B₂PN (No. 8) by PBEsol => B0 238 GPa
Si₄GeCSn₂ (No. 8) by PBEsol => volume 20.7 Å³ per atom
Sn2CSi9 (P3) by LDA (remark: doubtful: it includes the strain energy of another functional's geometry) => E_mix (ref. SnSi₃ and CSi₃, both P3) 18.98 meV/atom
B1 aluminum nitride(110), 8.6 Å thick by LDA => computed electronic band gap 1.10 eV; vs experiment: bulk AlN (wurtzite, P63mc): band gap = 6.2 eV (298 K)
CoNiSi₄(112̄0) (No. 166), 5.7 Å thick by PBEsol => DOS within ~0.2 eV of EF 0.572 states/eV per atom
ordered W₀.₇₅Mo₀.₂₅S₂ (No. 25), P_{S} defect (site 1 of 4), substituted fraction x = 1/16 by PBE+D3(BJ) => energy of substitution 1.80 eV
K₂SbNbO₆ (No. 25), Ba_{K} defect, substituted fraction x = 1/8 by PBEsol => energy of substitution -2.92 eV
α-tin monoxide, 2D sheet, 1-layer by LDA => heat of formation -1.40 eV/atom
rhombohedral sodium niobate(112̄0) (No. 161), 5.4 Å thick by LDA => ionization potential (IP) 5.94 eV
rutile SnO2 (P42/mnm), (100) surface, 11.9 Å film by PBEsol => ionization potential (IP) 8.04 eV; vs experiment: SnO2 (rutile, P42/mnm): ionisation energy = 8.5 eV
HfZr3Al12 (Amm2) by SCAN => DOS within ~0.4 eV of EF 0.276 states/eV per atom
IrRh2Co9 (P-62m) by PET-OMat-S (machine-learned potential) => volume 11.9 Å³ per atom